Simulation summary

Ga1 N2 Y1 in P-4m2, (001) biaxial strain, ε∥ = -3%, ε⊥ = 0 by PBE0@PBE => calculated Eg 2.43 eV
Li7Mg in P-6m2 by PET-OMAD-S (machine-learned potential) => atomic volume 20.2 Å3/atom
ordered Hg0.5Cd0.5Se0.5Te0.5 in Pmm2 by DFT-PBE => atomic volume 33.2 Å3/atom
hexagonal argentous oxide in P-3m1 by DFT (LDA) => mean density of states in a window of roughly ±0.2 eV centred on EF 0.604 states/eV per atom, mean Fermi speed 4.077 10⁵ m/s
L21 ZrAu2In by LDA (VWN)+SOC (remark: doubtful) => mean Fermi speed 6.918 10⁵ m/s
α-nickel monosulfide by DFT-PBEsol (remark: without LO-TO splitting) => highest phonon wavenumber at q = 0 (without LO–TO splitting) 291 1/cm; vs experiment: NiS (R3m): highest zone-centre phonon = 370 cm⁻¹ (Raman)
Ti3CdC in Pm-3m by DFT (LDA) (remark: without LO-TO splitting) => highest phonon wavenumber at q = 0 (without LO–TO splitting) 696 1/cm
Cu1 Ru1 Ti1 W1 in P4mm by r2SCAN+SOC => mean density of states in a window of roughly ±0.2 eV centred on EF 0.406 states/eV per atom, mean Fermi speed 3.867 10⁵ m/s
PtS in P42/mmc, at 8 GPa by DFT-r2SCAN => atomic volume 17.7 Å3/atom; vs experiment: PtS (P42/mmc) at ambient pressure: volume = 18.36 Å³/atom (diffraction)
Cu1 S2 Sc1 in P3m1, uniaxial strain ∥ [0001]: +1.6% by DFT-PBEsol => a-axis lattice constant 3.687 angstrom, c-axis length 6.012 angstrom, crystal density 4.051 g/cc, average distance from each atom to its closest neighbor 2.333 angstrom, minimum first-shell distance around S 2.259 angstrom, maximum first-shell bond length around sulfur 2.531 angstrom; vs experiment: unstrained Cu1 S2 Sc1 (trigonal, P3m1): a = 3.729, c = 6.099 Å
rhombohedral antimony in R-3m by SevenNet-0 (machine-learned potential) (remark: without LO-TO splitting) => highest phonon wavenumber at q = 0 (without LO–TO splitting) 136 1/cm; vs experiment: highest zone-centre phonon = 150.1 cm⁻¹ (rhombohedral beta-antimony, Raman microscopy)
CdI2-type palladium ditelluride, [11-20] axis strained by -4.5%, remaining dimensions unchanged by DFT (LDA) => calculated Eg 0.00 eV; vs experiment: unstrained PdTe2 (P-3m1): band gap = 0 eV (a metal, no gap)